Simulation summary

In the lab, CaMoO4 (I41/a) shows a thermal conductivity of 0.04 W/(cm K) (scheelite, single crystal). With Boltzmann equation in the hybrid HSE06, we obtain for scheelite-type calcium molybdate (I4$_{1}$/a) a relative coherence contribution to the lattice thermal conductivity at room temperature (BTE, HSE06) of 12.94 %, a max-to-min anisotropy ratio of the phonon thermal conductivity at room temperature from HSE06 BTE calculations of 1.12, a LTC in the most thermally resistive direction at room temperature from the phonon Boltzmann equation at the HSE06 level of 2.67 W/m·K, a mean relative phonon linewidth at room temperature (BTE, HSE06) of 2.78 % and an orientation-averaged phonon thermal conductivity at room temperature calculated with the HSE06 hybrid functional of 2.89 W/m·K.
Calculations on Ho2O2Se (P-3m1) with G₀W₀@r²SCAN (remark: 4f levels left out) yield a theoretical G0W0 direct quasiparticle gap of 3.98 eV.
With DFT-r2SCAN, we obtain for Ag$_{3}$PbF$_{6}$ (Cmmm) (remark: the magnetic order is undecided) a magnetization M of 0.10 μ_B/atom.
Calculations on Cu$_{3}$TaTe$_{2}$Se$_{2}$ (Cmm2) (temperature: 300) with DFT-HSE06 yield a lattice thermal cond. κ$_{latt}$ ∥ c (T = 300 K, HSE06, Boltzmann eq.) of 3.35 W/m·K.
Calculations on Au$_{2}$Sb$_{3}$ (R$\bar{3}$m) with Eliashberg theory (on r²SCAN's linear response, with PBEsol's spin-orbit correction) yield a Sommerfeld constant from r2SCAN with any spin-orbit coupling correction included of 12.79 mJ/(mol K²), a superconducting transition temperature from anisotropic Eliashberg theory in r2SCAN, including any correction for spin-orbit coupling of 6.4 K, an electron-phonon coupling constant λ of 1.05, an isotropic Eliashberg T$_{c}$ of 6.2 K, a r2SCAN pairing gap variation over the Fermi surface, with spin-orbit correction if any of 31 % and a clean-limit London penetration depth (r2SCAN, with any spin-orbit correction) of 44 nm.
Calculations on Ti2Ge (I4/mcm) with DFT-r2SCAN yield a 300 K resistivity of 8-nm-wide square nanowires calculated with the r²SCAN functional of 23.8 μΩ·cm.
With DFT-r2SCAN, we obtain for CdBeO$_{2}$ (I$\bar{4}$2d) a r2SCAN Boltzmann-transport lattice thermal conductivity κ$_{l}$ along the best-conducting direction at room temperature of 9.13 W/m·K.
With Boltzmann equation in r²SCAN, we obtain for Nd$_{2}$Ga$_{2}$Se (R$\bar{3}$m) (remark: without scattering by electrons; metallic, and in good metals electrons carry most of the heat; the lattice part leaves out scattering by electrons, so may be too high) a maximum-to-minimum directional phonon thermal conductivity ratio at room temperature from the r²SCAN functional of 1.49, a κ$_{lat}$ along the lowest-conductivity axis (T = 300 K, r²SCAN) of 7.54 W/m·K and a directionally averaged lattice thermal conductivity κ$_{L}$ at room temperature from the r2SCAN phonon BTE of 9.99 W/m·K.
Calculations on Ca4Ti3O10 (Pbca) with r²SCAN+U+rVV10 yield a ρ$_{calc}$ of 3.90 g/cm³ and an energy relative to competing phases of 9 meV per atom.
Calculations on Cd$_{3}$BeS$_{4}$ (Pmn2$_{1}$) (temperature: 300) with DFT-r2SCAN yield a r2SCAN Boltzmann-transport lattice thermal conductivity κ$_{l}$ along the best-conducting direction at room temperature of 6.00 W/m·K, an average LTC at room temperature excluding isotope scattering, from r2SCAN Boltzmann transport calculations of 5.71 W/m·K, a fractional four-phonon contribution to the inverse lifetime of heat-carrying phonons at room temperature from Boltzmann transport theory at the r2SCAN level of 12.7 %, a phonon mean-free-path at a normalised accumulated thermal conductivity of 0.5 at room temperature (Peierls–Boltzmann equation, r²SCAN) of 157.1 nm, a κ$_{ph}$,a (300 K, r2SCAN BTE) of 5.75 W/m·K and a BTE-calculated b-direction phonon thermal conductivity κ$_{ph}$ at room temperature in r2SCAN of 4.92 W/m·K.
In the lab, MgAl2O4 (Fd-3m) shows a volume of 9.45 Å³/atom (diffraction). Calculations on calcium ferrite-type MgAl2O4 (Pnma) with DFT-r2SCAN yield an atomic volume of 8.6 Å³/atom.
Calculations on Sc6Ni2Cd (Immm) (wavelength: 210, thickness: 10) with r²SCAN, for the best-conducting or the mean polarisation (remark: above a zero of ε1 at 0.54 eV that is too damped to count) yield a lowest plasmon energy ħω_p (highest-conductivity or averaged polarization) of 13.01 eV.
Calculations on BiTa$_{2}$O$_{6}$F (Imma) (carriers: electrons) with HSE06 without spin-orbit coupling, at 300 K yield a HSE06 electron DOS effective mass without SOC of 0.62 m_e.
With DFT-HSE06, we obtain for ordered AgGaTe$_{0.5}$Se$_{1.5}$ (C2) a magnetization M of 0.00 μ_B/atom.
With DFT-r2SCAN, we obtain for Mg2GaCr3S8 (R-3m) a ρ$_{calc}$ of 3.31 g/cm³, an energy relative to competing phases of 28 meV per atom and an energy of cohesion of 4.06 eV/atom.
With HSE06, with r²SCAN's spin-orbit correction, we obtain for Ba$_{2}$SrUO$_{6}$ (P2$_{1}$/c) a theoretical absorber energy bandgap (E$_{g}$) in the photodiode of 3.83 eV.